Calculated properties

r2SCAN predicts that Sr6Ni3O11 (Immm) has a volume of 13.3 Å³/atom. r²SCAN+rVV10 gives IrV2O7 (Pnma) a volume of 10.2 Å³/atom. r2SCAN predicts that Mg3Ga2O4 (P-3m1) has a volume of 11.6 Å³/atom. r2SCAN gives HfTi7 (P-6m2) a volume of 18.0 Å³/atom. r2SCAN gives MnIr4Ga3 (R-3m) a volume of 13.9 Å³/atom. r²SCANh predicts that Sr2Ga2O5 (Pbca) has a volume of 14.2 Å³/atom. r²SCAN+U predicts that FeGeVO5 (C2/c) has a volume of 11.9 Å³/atom. Experiment gives InSb (F-43m) a volume of 33.85 Å³/atom (diffraction). r²SCAN+rVV10 gives InSb (Pnnm) a volume of 35.0 Å³/atom.